DFT results

Crystal  Space group  System  Theory  Remark  Mean atomic volume [A^3/atom]  measured
rhombohedral PbHg₄Se₂Te₃  R3m  -  r2SCAN  -  35.1  -
orthorhombic BaCaCdP₂  Cmc2₁  -  PBEsol  -  25.6  -
orthorhombic BaLaAgS₃  Cmcm  uniaxial [001] strain of -1.5%  vdW-DF-C09  -  25.1  -
layered LCO  R-3m  -  PET-MAD-S 1.6+D3(BJ) (machine-learned potential)  -  7.9  volume = 8.06 Å³/atom (diffraction)
orthorhombic Co₆Zn₃Si₂Ge  Cmmm  +1% (001) biaxial strain  PBEsol  -  11.0  -
tetragonal tungsten(VI) oxide (WO₃)  P-42₁m  -2.25% (100) biaxial strain  r2SCAN  -  13.5  unstrained WO3 (P21/c): volume = 13.24 Å³/atom (diffraction)
GeC  Iba2  -  PET-OMAD-S (machine-learned potential)  -  11.5  -
tetragonal NaBaAgSnTe₄  I-4  -  PET-OMAD-S (machine-learned potential)  -  34.1  -
orthorhombic CdZn₃Te₃Se  Pmm2  -  r2SCAN  -  28.5  -
In2AlGaSe4  P1  -  LDA  doubtful: it relaxed to a cell whose proportions differ from the given one's by over 8%  25.1  -
Si3Ge2Sn  I-4m2  -1.2% uniaxial strain along [001]  PET-OMat-S (machine-learned potential)  -  23.6  -
L12-ordered Fe₃Pt  -  +1.5% (111) biaxial strain  r2SCAN  -  13.1  unstrained Fe3Pt (Pm-3m): volume = 14.49 Å³/atom (diffraction)